Task: estimate the MACE-MPA-0 (machine-learned potential) result for Ag3 Cd2 Cu1 Ge2 S2 Te6 (space group P1, triclinic).
Answer: atomic volume 29.8 Å³/atom

Q: What does MACE-MPA-0 (machine-learned potential) give for Be2 Mg1 N2 (space group P-3m1, trigonal)?
A: The atomic volume is 7.6 Å³/atom.
In the lab, Be2 Mg1 N2 (P-3m1) shows a volume of 7.70 Å³/atom (diffraction).

Task: estimate the PBEsol result for Ag8 Sn3 (space group C2/m, monoclinic).
Answer: atomic volume 18.5 Å³/atom

Q: What does SevenNet-0 (machine-learned potential) give for As1 Cu4 Hf4 P3 Si2 Sn2 (space group Fmm2, orthorhombic)?
A: The atomic volume is 16.5 Å³/atom.

Q: What does PBEsol give for Co1 Cu1 Ni1 Pt1 Ru4 (space group I4mm, tetragonal)?
A: The atomic volume is 12.6 Å³/atom.

Q: What does r²SCAN+SOC give for TiTa2W8 (space group C2/m)?
A: The atomic volume is 16.2 Å³/atom.

Task: estimate the r²SCAN result for ordered Ta0.4Nb0.6 (space group Fmmm, orthorhombic).
Answer: atomic volume 18.0 Å³/atom

Task: estimate the PBEsol result for NiSi (space group P4/mmm).
Answer: atomic volume 11.0 Å³/atom
Experimentally, NiSi (Pnma) has a volume of 12.10 Å³/atom (diffraction).

Q: What does r²SCAN+rVV10 give for Mo1 Se8 Ti2 Zr1 (space group C2/m, monoclinic)?
A: The atomic volume is 22.8 Å³/atom.

Task: estimate the r²SCAN result for Cr1 Os4 Ru1 V6 (space group Imm2, orthorhombic).
Answer: atomic volume 13.3 Å³/atom

Task: estimate the PBEsol result for Hf1 N1 Nb1 (space group P4/nmm, tetragonal).
Answer: atomic volume 13.8 Å³/atom

Q: What does MACE-MPA-0+D3(BJ) (machine-learned potential) give for MgGaNO (space group Pca21)?
A: The atomic volume is 11.9 Å³/atom.

Q: What does r²SCAN give for As6 Cd3 Sb2 Sn4 Zn1 (space group P1, triclinic)?
A: The atomic volume is 29.2 Å³/atom.

Task: estimate the r²SCAN result for BaNiO3 (space group P63mc) (remark: doubtful).
Answer: atomic volume 13.2 Å³/atom
As measured, BaNiO3 (P63mc) has a volume of 13.20 Å³/atom (diffraction).

Q: What does r²SCAN+D3(BJ) give for CuGaAl (space group P4/nmm)?
A: The atomic volume is 15.4 Å³/atom.

Q: What does r²SCAN give for Sc3As2S (space group P-3m1)?
A: The atomic volume is 19.6 Å³/atom.

Q: What does PET-OMat-S (machine-learned potential) give for Ag1 Au1 Sc1 (space group P4/nmm, tetragonal)?
A: The atomic volume is 18.9 Å³/atom.

Task: estimate the PET-OMat-S (machine-learned potential) result for Co1 Mn2 Rh5 Ti8 (space group I4/mmm, tetragonal).
Answer: atomic volume 14.3 Å³/atom

Task: estimate the PBEsol result for La3 O8 (space group P-31m, trigonal).
Answer: atomic volume 16.7 Å³/atom

Task: estimate the SevenNet-l3i5 (machine-learned potential) result for Al2 B1 In1 P4 (space group Amm2, orthorhombic).
Answer: atomic volume 19.2 Å³/atom

Task: estimate the PBEsol result for Co1 Zr4 (space group Ibam, orthorhombic).
Answer: atomic volume 19.8 Å³/atom

Q: What does r²SCAN+D3(BJ) give for Mo2 S1 Se2 Te1 (space group Cm, monoclinic)?
A: The atomic volume is 21.2 Å³/atom.

Task: estimate the r²SCAN result for As2 La3 P1 (space group Immm, orthorhombic).
Answer: atomic volume 29.1 Å³/atom

Task: estimate the PET-MAD-S 1.6 (machine-learned potential) result for Ba1 Ca2 P2 (space group P-3m1, trigonal).
Answer: atomic volume 30.9 Å³/atom